First-principles data

compound  symmetry  theory  remark  result  lab value
rocksalt calcium sulfide  -  RPBE  -  cell volume per atom 24.2 Å3/atom  volume 23.03 Å³/atom (diffraction)
spinel LiO₄Ti₂  -  revPBE+D3  the same as without the splitting, since it is a metal in revPBE+D3  highest Γ-point phonon frequency including LO-TO splitting 635 cm-1  -
C15 Co₂Nb  Fd-3m  BLYP  -  formation energy per atom -0.13 eV per atom  formation enthalpy -13.7 kcal/mol (298 K)
LBO (LiB3O5)  Pna21  rev-vdW-DF2  -  formation energy per atom -2.54 eV per atom  formation enthalpy -1113.7 kcal/mol for Li2B6O10 (polycrystal, 298 K, solution calorimetry)